DFT results

Crystal & Symmetry & System & Method & Remark & Result & measured \\
\hline
TaPt2 & Immm & at 6 GPa & r²SCAN-L & - & volume 15.7 Å3/atom & TaPt2 (Cmcm) at ambient pressure: volume 15.90 Å³/atom (diffraction) \\
tetragonal Mg3Ca & I4/mmm, tetragonal & - & r2SCAN & - & ρ(300 K) 10.8 μΩ·cm & - \\
orthorhombic MoAs2 & Cmc21, orthorhombic & - & HSE06 & doubtful: it includes the strain energy of another functional's geometry & E_form -0.31 eV per atom & - \\
rhombohedral CuCrSe2 & R3m, rhombohedral & - & r2SCAN & - & volume 19.1 Å3/atom & volume 18.89 Å³/atom (diffraction) \\
cristobalite-type PNO & I212121, orthorhombic & -2% biaxial strain parallel to (010) & HSEsol & - & calculated smallest direct gap 7.121 eV & - \\
tetragonal PtAgCu2 & P4mm, tetragonal & - & EAM (force field) & doubtful: it relaxed to a cell whose proportions differ from the given one's by over 8% & bulk modulus B_0 133 GPa & - \\
In4Ni4BiSb3 & P-43m & - & PET-OMat-S (machine-learned potential) & - & isotropic aggregate V_S 1.899 km/s; Debye temperature from elastic wave velocities 229.7 K & - \\
cubic ZrFe4Au & F-43m, cubic & -0.5% biaxial strain parallel to (001) & r²SCAN+rVV10 & - & net magnetization 1.53 μB/atom & - \\
orthorhombic SO2Cl2 & Fdd2, orthorhombic & 4 GPa & r²SCAN+D3(BJ) & without LO-TO splitting & ω_max(Γ) 1430 cm^-1 & - \\
orthorhombic CuAl5 & Pmmm, orthorhombic & - & LDA & - & volume 14.8 Å3/atom & - \\
Ge3Si11 & R3m & +2.4% uniaxial strain along [1-100] & PBEsol & - & calculated smallest direct gap 0.877 eV & - \\
tetragonal ordered Hf0.75Ti0.25N & P4/mmm, tetragonal & - & PBEsol & - & E_form -1.87 eV per atom & - \\
tetragonal GeS2 & I-42d, tetragonal & +1.5% biaxial strain parallel to (001) & r2SCAN & - & volume 24.6 Å3/atom & unstrained GeS2 (I-42d): volume 22.88 Å³/atom (diffraction) \\
Ag5H4F & R-3m & - & r2SCAN & - & E_form 0.00 eV per atom & - \\
zinc blende BAs & - & [001] axis strained uniaxially by +1% & GFN1-xTB (tight binding) & - & calculated E_g 1.20 eV & unstrained BAs (F-43m): band gap 1.8 eV (approximate value) \\
cubic HfCuSn & F-43m, cubic & - & HSE06 & without LO-TO splitting & ω_max(Γ) 202 cm^-1 & - \\